DFT results

compound  space group  case  theory  remark  result  measured
BaCu2SnSe4  Ama2  -  DFT-HSE06  -  phonon thermal conductivity in the direction of highest conductivity at 300 K from HSE06 Boltzmann transport calculations 1.30 W/(m·K)  -
Nb2SeTe2  C2/m  -  DFT-r2SCAN  -  bulk modulus B0 51 GPa  -
O4TaY  I41/amd  -  r2SCAN+rVV10  -  shear elastic modulus 46 GPa; modulus of elasticity in tension 125 GPa  O4TaY (P2/c): Young's modulus 182 GPa (film, nanoindentation)
S3Sn2  P-3m1  -  rev-vdW-DF2  -  ΔHf -0.43 eV per atom  S3Sn2 (Pnma): formation enthalpy -254 kJ/mol (at 298 K, by Knudsen effusion)
Bi2ClLuO4  P4/mmm  (001) surface  r2SCAN+rVV10  -  ionization potential 6.75 eV  -
BeEr6S5  C2/m  (010) surface  DFT-r2SCAN  -  surface energy γ 1.11 J m⁻²  -
LaN4PZn2  I-42m  -  r2SCAN+rVV10  -  computed Eg 2.31 eV  -
Bi4O7  P-1  (101) surface  DFT-r2SCAN  may be polar  surface energy γ 0.59 J m⁻²  -
Ag2Al2STe3  C2  -  DFT-r2SCAN  -  net magnetic moment μ 0.00 μB/atom  -
LaCrO3  Pnma  -  r2SCAN+U  -  computed minimum vertical gap between the valence and conduction bands 2.95 eV  band gap 3.21 eV (powder)
Al5Li5Sr2  P-6m2  -  r2SCAN+rVV10  -  net magnetic moment μ 0.00 μB/atom  -
pyrochlore Dy2O7V2  -  -  DFT-r2SCAN  -  theoretical density 7.18 g cm⁻³; energy relative to the most stable decomposition products 55 meV/atom; electronic density of states at the Fermi level N(EF) 0.08 per eV per atom  -
V4O7  P-1  -  r2SCAN+U  -  volume per atom 10.2 Å³ per atom  volume 9.82 Å³/atom (diffraction)
Al5Co4Fe  P4/mmm  -  DFT-r2SCAN  -  bulk modulus B0 165 GPa  -
BiI5Sr4  C2/m  -  r2SCAN+rVV10  -  shear elastic modulus 10 GPa; modulus of elasticity in tension 25 GPa  -
CuLaSi  P63/mmc  -  DFT-r2SCAN  -  theoretical density 5.93 g cm⁻³; energy relative to the most stable decomposition products -41 meV/atom; cohesive energy per atom 4.83 eV per atom; electronic density of states at the Fermi level N(EF) 0.30 per eV per atom  -